Computed values

HSE06+D3 run on chalcopyrite ZnSiAs2 (I-42d) finished: calculated band gap = 1.70 eV [expt.: band gap = 1.7 eV (chalcopyrite, 298 K)]
hybrid DFT (HSE06) run on Bi2O2Se (I4/mmm) finished: calculated band gap = 1.10 eV
HSE06+D3 run on Cu2GaAlTe4 (I-4) finished: calculated band gap = 1.71 eV [expt.: Cu2GaAlTe4 (alloy, I-42d): band gap = 1.42 eV (nanostructure)]
DFT (r2SCAN) run on Na2TiGeO5 (P4/nmm, #129) finished: calculated band gap = 3.86 eV
DFT (r2SCAN) run on HfTa3C4 (P2/c) finished: calculated band gap = 0.00 eV
hybrid DFT (HSE06) run on Sc23Al40AsO96 (C222, #21) finished: calculated band gap = 5.02 eV
hybrid DFT (HSE06) run on HfSe3 (P21/m) finished: calculated band gap = 1.03 eV [expt.: optical gap = 1.02 eV (ZrSe3 type, diffuse reflectance spectroscopy)]
G0W0 with spin-orbit coupling run on Zn3In2Se6 (R3) finished: calculated band gap = 2.09 eV
G0W0 with spin-orbit coupling run on K2AuSb (Cmcm, #63) finished: calculated band gap = 1.74 eV
DD-RSH-CAM with spin-orbit coupling run on La2(HPO3)3 (Pnma) finished: calculated band gap = 9.40 eV
r2SCAN+U run on Y8ZnNi3F32 (C2/m, #12) finished: calculated band gap = 5.23 eV
DD-RSH-CAM with spin-orbit coupling run on MgZn3O4 (Cm, #8) finished: calculated band gap = 4.73 eV [expt.: MgZn3O4 (alloy, P63mc): band gap = 3.83 eV (film, optical absorption)]